First-principles data

Ti3AgCu4 (Pmm2), In substituting for Ag, 1 in 4 by DFT-HSE06 -> electronic density of states near the Fermi level (within about 0.4 eV) 0.529 states/eV per atom
PbAl2TiO6 (C2/c) by DFT-PBEsol (remark: without LO-TO splitting) -> highest phonon wavenumber at q = 0 (without LO–TO splitting) 844 cm⁻¹
O5PTa (P4/nmm, #129), O_{i}^0 defect, 28-atom cell by DFT-HSE06 -> computed maximum gap around the Fermi energy 4.269 eV, computed ε(lowest unoccupied) − ε(highest occupied) 4.269 eV
InGaAl3Sb5 (Imm2), (010) surface, 8.8 Å film by DFT (LDA) (remark: doubtful: it includes the strain energy of another functional's geometry) -> surface energy 0.65 J m-2
CeN2Sr (R-3m, #166) by r²SCAN+D3(BJ) -> formation energy per atom -1.45 eV per atom
Ge3La2MgNi4 (P-4m2, #115), V_{Ge}^0 defect (4-fold site), 30-atom cell by HISS -> electronic density of states near the Fermi level (within about 0.4 eV) 0.502 states/eV per atom
LaSi3Sr (Cmcm, #63), V_{Si}^0 defect (site 2 of 3), 30-atom cell by OFR2 -> electronic density of states near the Fermi level (within about 0.4 eV) 0.477 states/eV per atom
PbS4Sn2Zn (P1, #1), Al_{Zn} defect, 1 in 4 by DFT-HSE06 (remark: doubtful: it includes the strain energy of another functional's geometry) -> energy of substitution -0.04 eV
In4AlGaTe2Se4 (Cm) by r²SCAN+D3(BJ) -> harmonic mean of the directional hole effective masses 0.260 mₑ, mixing enthalpy with respect to Cm In2GaTeSe2 and Cm In2AlTeSe2 7.046 meV atom⁻¹
GaLa2Zn7 (P-4m2, #115), V_{Zn}^0 defect (site 5 of 5), 30-atom cell by DFT (LDA) -> electronic density of states near the Fermi level (within about 0.4 eV) 0.591 states/eV per atom
NiPtBi2 (P-3m1), (11-20) surface, 4.3 Å film by N12 -> electronic density of states near the Fermi level (within about 0.2 eV) 0.478 states/eV per atom
Mn2Ni5Pt3 (P4/mmm, #123) by MS-B86bl -> electronic density of states near the Fermi level (within about 0.4 eV) 0.932 states/eV per atom, spin polarisation near the Fermi level -22.72 %, largest local spin magnetic moment μ_spin 3.578 μB
iron indium sulfide (FeIn2S4) (I-42m, #121) by r²SCAN+rVV10 -> largest local spin magnetic moment μ_spin 3.381 μB
6H-lead iodide, 2D form, 1 layer by DFT (LDA) -> computed minimum direct band gap 2.726 eV [experiment: PbI2 (R-3m): band gap 2.8 eV (film, 2 layers, scanning tunnelling spectroscopy)]
NiPY2 (Amm2, #38), (010) face, 11.6 Å film by WC -> electronic density of states near the Fermi level (within about 0.2 eV) 0.923 states/eV per atom
Mo2Ta3W2 (P-1, #2) by r²SCAN+SOC -> electronic density of states near the Fermi level (within about 0.2 eV) 0.598 states/eV per atom
LaPt6Ga4 (P-6m2), neutral Pt vacancy (11-fold site), 33-atom cell, from the pure elements by DFT-HSE06 (remark: doubtful: it includes the strain energy of another functional's geometry) -> defect formation energy 1.67 eV
D022 NbPd3 (I4/mmm), Ru substituting for Pd (site 2 of 2), 1 in 27 by r²SCAN+rVV10 -> energy of substitution 0.71 eV
Cu2F8Ti (P-3m1, #164) by DFT-HSE06 (remark: doubtful: it includes the strain energy of another functional's geometry) -> formation energy per atom -2.51 eV per atom
CdCsN3O6 (R3, #146), S_{N} defect, 8.33% S by DFT-PBEsol -> total magnetic moment per cell 1 μB, largest local spin magnetic moment μ_spin 0.157 μB
Fe2NiSe4 (C2/m, #12), (001) face, 15.6 Å film by PET-OMat-S (machine-learned potential) -> surface energy 0.99 J m-2
Br3FrSn (Pm-3m, #221), V_{Fr}^0 defect, 35-atom cell by DFT-r2SCAN -> mean radial displacement of the defect's first coordination shell (positive outward) 0.110 Å, maximum host-atom displacement 0.126 Å
PRuTi (P31m, #157), Te_{P} defect (next to 6 Ru and 3 Ti), 1 in 9 by DFT-HSE06 -> electronic density of states near the Fermi level (within about 0.4 eV) 0.357 states/eV per atom
Br4I2Rb2Te (I4/m, #87) by LAK -> me* 0.50 mₑ
Rh4Y3Zr (P4/mmm, #123), V_{Rh}^0 defect (8-fold site), 32-atom cell by DFT-r2SCAN -> electronic density of states near the Fermi level (within about 0.4 eV) 0.569 states/eV per atom
Sr2CuSi (R3m), Na substituting for Sr (site 2 of 2), 1 in 26 by DFT-r2SCAN -> electronic density of states near the Fermi level (within about 0.4 eV) 0.588 states/eV per atom
InS3Si (P-31m, #162), 2D form, 3 layers by PET-MAD-S 1.6+D3(BJ) (machine-learned potential) -> cleaving energy 0.33 J m-2
hafnium oxide (HfO2) (P4_2/nmc, #137), Ir_{Hf} defect, 1 in 8 by DFT-PBEsol (remark: doubtful) -> computed maximum gap around the Fermi energy 1.445 eV [experiment: undoped HfO2 (amorphous): band gap 5.7 eV (electron energy loss spectroscopy)]
BaSn2Te3 (Pmc2_1, #26), (110) face, 12.3 Å film by BEEF-vdW -> electron affinity 4.28 eV
La4Mg4N4OS3 (Cm, #8) by AM05 (remark: doubtful: it includes the strain energy of another functional's geometry) -> mixing enthalpy with respect to Pmc21 MgLaNO and Pmc21 MgLaNS 71.88 meV atom⁻¹
ordered In0.5Ga0.5GeTe3 (P312, #149) by r²SCAN+D3(BJ) -> D_calc 5.876 g/cm3, mean NN distance 2.612 Å, lattice parameter a 7.051 Å, length of lattice vector c 7.190 Å, mean separation ⟨d⟩ between indium and its 6 closest neighbors 3.004 Å, mean separation ⟨d⟩ between gallium and its 6 closest neighbors 2.874 Å
Al3Ni2V (P4/mmm, #123) by PBEsol+DMFT -> largest long-lived d-shell local moment in the paramagnetic state 0.279 μB, instantaneous d-shell moment (maximum over sites) 1.879 μB